Calculated properties

DFT-r2SCAN run on AgAlO2 (P63/mmc) finished: average electron effective mass = 0.54 m0
AMSET (r2SCAN's bands fitted to HSE06's, with spin-orbit coupling) run on tetragonal lanthanum copper oxysulfide (P4/nmm, No. 129), temperature: 300, bands: hse06, carriers: holes, doping: 19 finished: μh (AMSET, 300 K, second-best axis) = 19 cm²/Vs, relative contribution of polar optical phonons to hole scattering in the pure crystal at 300 K = 98 %, intrinsic hole–polar-phonon scattering rate at 300 K = 120.7 per ps, p-type Seebeck coefficient S (10¹⁹ cm⁻³, 300 K, AMSET) = 353 μV/K
DFT-r2SCAN run on HoCuAsH (P4/nmm) finished: ρ = 8.78 g cm⁻³, energy above the convex hull of competing phases = 43 meV per atom, electronic DOS g(EF) = 0.02 per eV per atom
r2SCAN+rVV10 run on BaPbS2 (R-3m) finished: net magnetization = 0.00 μB/atom
DFT-HSE06 run on rhombohedral KScTe2 (R-3m, No. 166) finished: theoretical Eg (direct) = 2.24 eV
r2SCAN+rVV10 run on cubic cesium hexaiodostannate(IV) (Fm-3m, No. 225) finished: theoretical Kane energy at the minimum direct band gap = 0.00 eV, theoretical absorption onset offset E_onset − Eg = 0.51 eV
DFT-PBEsol run on rhombohedral LaY2Si (R-3m, No. 166) finished: atomic volume = 28.8 A^3/atom
DFT-r2SCAN run on hexagonal CaRh6P4 (P-6m2, No. 187) finished: formation enthalpy = -0.92 eV atom⁻¹
DFT-r2SCAN run on rhombohedral LiMg2IO6 (R3, No. 146) (remark: without LO-TO splitting) finished: ω_max(Γ) = 714 cm⁻¹
DFT-r2SCAN run on triclinic Ta(TeO3)2Cl (P-1, No. 2) finished: high-frequency dielectric constant = 4.58
r2SCAN, of the electrons alone, at long wavelengths run on tetragonal strontium perrhenate (P4/nnc, No. 126) finished: optical index n = 1.570, n_max − n_min = 0.018
DFT-r2SCAN run on orthorhombic ZnPt3O6 (Cmmm, No. 65) finished: net magnetization = 0.00 μB/atom
DFT-PBEsol run on tetragonal ThSnSe (P4/nmm, No. 129) finished: room-temperature resistivity = 11.9 μΩ cm
PBEsol against the same mixture run on tetragonal Ca2Sn5Sb (P4/mmm, No. 123), compare: mixture finished: formation energy with respect to competing phases (PBEsol) = -18 meV per atom
r2SCAN, from the optical spectrum run on cubic RaIrSb (P213, No. 198), wavelength: 633, thickness: 10 finished: Drude plasma frequency = 2.32 eV
DFT-r2SCAN run on orthorhombic MgCoB (Pnma, No. 62) finished: solar absorption efficiency of a flat surface = 48 %, localised surface plasmon Q factor (−ε1/ε2) for 250 nm light = 0.44, reflectance R at λ = 250 nm = 50 %, visible light transmission (VLT) at 10 nm film thickness = 27 %, polarization-dependent reflectance difference (250 nm) = 10 points, plasma frequency anisotropy ωp,mid/ωp,max along the principal axes = 0.85
DFT-r2SCAN run on orthorhombic PbPtO3 (Cmcm, No. 63) finished: formation enthalpy = -0.88 eV atom⁻¹
DFT-r2SCAN run on orthorhombic BeB2C2 (Pmm2, No. 25) finished: net magnetization = 0.00 μB/atom
DFT-r2SCAN run on ScTiAlB2 (Amm2) finished: lowest principal value of ρe-ph at 300 K from the r2SCAN functional = 18.82 μΩ cm, resistivity ratio of the least conductive to the most conductive direction at the r2SCAN level = 1.68, Ziman resistivity ρe-ph at T = 77 K (r²SCAN) = 1.45 μΩ cm, temperature coefficient of the phonon-limited resistivity at 300 K = 0.48 % per K, r2SCAN Drude scattering time τ at 300 K = 15.8 fs, intraband plasma energy at the r2SCAN level = 3.49 eV
DFT-r2SCAN run on tetragonal CaRhN (P42/mmc, No. 131) finished: ρ = 5.39 g cm⁻³, energy above the convex hull of competing phases = -107 meV per atom, cohesive energy = 4.82 eV atom⁻¹, electronic DOS g(EF) = 0.42 per eV per atom
r2SCAN+D4 run on tetragonal Lu2C3Cl2 (I4/mmm, No. 139) finished: net magnetization = 0.00 μB/atom
DFT-r2SCAN run on hexagonal SrGaGe (P-6m2, No. 187) finished: formation enthalpy = -0.61 eV atom⁻¹
DFT-r2SCAN run on KZnPO4 (P63) finished: net magnetization = 0.00 μB/atom
DFT-r2SCAN run on YNbC2 (P-6m2) finished: ρ = 6.30 g cm⁻³, cohesive energy = 6.93 eV atom⁻¹, electronic DOS g(EF) = 0.335 per eV per atom
DFT-r2SCAN run on tetragonal cesium hydrogen sulfide (P4mm, No. 99) finished: formation enthalpy = -0.92 eV atom⁻¹; vs experiment: CsHS (Pm-3m): formation enthalpy -263.2 kJ/mol
linear response in PBEsol run on tetragonal Zr2P3S (P4mm, No. 99) finished: electron-phonon coupling parameter λel-ph = 0.51
r2SCAN+rVV10 run on monoclinic zirconium nitride iodide (P21/c, No. 14), temperature: 300 finished: vdW-corrected r2SCAN phonon thermal conductivity κph in the direction of best heat conduction at 300 K = 9.5 W m-1 K-1, worst-direction phonon thermal conductivity kph at 300 K (Boltzmann transport, r2SCAN) = 0.43 W m-1 K-1, lattice thermal conductivity anisotropy κ_max/κ_min at 300 K (dispersion-corrected r2SCAN) = 22.3, isotopically pure average lattice thermal conductivity at 300 K (r2SCAN, BTE) = 5.86 W m-1 K-1, mean relative phonon linewidth at 300 K (dispersion-corrected r2SCAN) = 1.7 %, proportion of κL due to wave-like phonon tunnelling at 300 K (Boltzmann equation, r2SCAN) = 3 %
anisotropic Eliashberg theory in PBEsol run on monoclinic CsPtPb (P21/m, No. 11) finished: critical temperature within the anisotropic Migdal–Eliashberg formalism = 0.4 K
a learned potential, at 300 K with vibrations, on a structure that the potential relaxed and DFT didn't run on orthorhombic Mo4Ni3Al5B4 (Pmmm, No. 47) finished: volume at 300 K from a machine-learned potential including vibrational effects = 11.58 A^3/atom
r2SCAN+D4 run on trigonal selenium disulphide (P-3m1, No. 164) finished: smallest energy separation to the next band among states near the valence band maximum = 0.83 eV, effective hole mass mh* along the direction of smallest mass = 0.54 m0, largest principal effective mass of holes = 1.55 m0, separation ΔE between the top valence band and the next lower band at the hole band edge = 0.95 eV, average in-plane hole effective mass = 0.54 m0
r2SCAN+rVV10 run on ZnUO4 (Imma) finished: atomic volume = 12.2 A^3/atom
DD-RSH-CAM with spin-orbit coupling run on CaZn2N2 (P-3m1) finished: theoretical bandgap = 2.10 eV; vs experiment: band gap 1.98 eV (trigonal, isostructural to CaMg2N2, ceramic, 10 K, photoluminescence)